DFT results

TiSnS4 in P3m1, -2.25% uniaxial strain along [11-20]
functional: PBE+D3(BJ)
remark: doubtful: the gap is so narrow that the bands may be inverted
effective mass of electrons: 0.68 m₀

Ti2HfPb3O9 in Cmm2
functional: DFT-r2SCAN
theoretical minimum direct energy gap: 2.937 eV

Al2InLa2Sb in Imm2
functional: DFT-PBEsol
maximum first-shell Al–neighbour separation r_max: 2.637 Å

Ge2Sb2S5 in Cm, -1% biaxial strain in the (001) plane
functional: MACE-MPA-0 (machine-learned potential)
strain energy per atom: 0.975 meV/atom
average in-plane stress (tensile positive): -0.617 GPa

hafnium titanate in I-4m2
functional: PET-OMat-S (machine-learned potential)
volume per atom: 13 Å3/atom

ferroelectric lithium metaniobate
functional: DFT-PBEsol
volume per atom: 11 Å3/atom
experiment: volume = 10.62 Å³/atom (293 K, diffraction)

hcp rhenium, uniaxial strain ε = -1.6% along [1-100]
functional: DFT (LDA)
N(E) within ~0.2 eV of EF: 0.800 states/eV per atom

NiCoCaAs2 in I-4m2, (110) in-plane biaxial strain of -1%
functional: DFT-PBEsol
net magnetization: 0.2 μB per atom

AlBaPO3F2 in P-62c
functional: DFT-PBEsol
remark: doubtful
effective mass of electrons: 4.93 m₀

IrSrBa2O6 in Fm-3m, uniaxial strain ε = -1% along [001]
functional: PET-OMat-S (machine-learned potential)
remark: not the ground state
volume per atom: 16 Å3/atom
experiment: unstrained IrSrBa2O6 (R-3m): volume = 15.63 Å³/atom (298 K, diffraction)

Pb5STe4 in R3m
functional: DFT-PBE
reciprocal of the direction-averaged inverse hole effective mass: 0.765 m₀

C40 chromium disilicide, (0001) in-plane biaxial strain of -1.5%
functional: DFT-r2SCAN
remark: without LO-TO splitting
highest optical phonon frequency at Γ: 504 cm^-1
experiment: CrSi2 (P6222): highest zone-centre phonon = 456 cm⁻¹ (the highest Raman-active mode, at 295 K, by Raman spectroscopy, on a single crystal)

D03 triiron silicide, P = 5 GPa
functional: DFT-PBEsol
N(E) within ~0.2 eV of EF: 0.888 states/eV per atom
average electron speed at the Fermi level: 1.961 10⁵ m/s
spin polarization near EF: 17.40 %
maximum spin magnetic moment on a single atom: 2.424 μB
experiment: Fe3Si (Fm-3m) at ambient pressure: ordered moment = 1.2 μB (for Fe)

Na2MgSn in P63/mmc, +1.5% biaxial strain in the (0001) plane
functional: DFT-PBEsol
volume per atom: 28 Å3/atom
experiment: unstrained Na2MgSn (P63/mmc): volume = 27.85 Å³/atom (293 K, diffraction)

Cu3Pt in P2/m
functional: DFT-PBE
a: 2.656 Å
cell length b: 4.260 Å
lattice parameter c: 4.685 Å
density ρ: 12.16 g cm⁻³
mean nearest-neighbour (NN) spacing: 2.523 Å
conventional unit cell angle β: 96.18 degrees

GeBiSbSe4 in I-4m2, P = 6 GPa
functional: DFT-PBEsol
volume per atom: 24 Å3/atom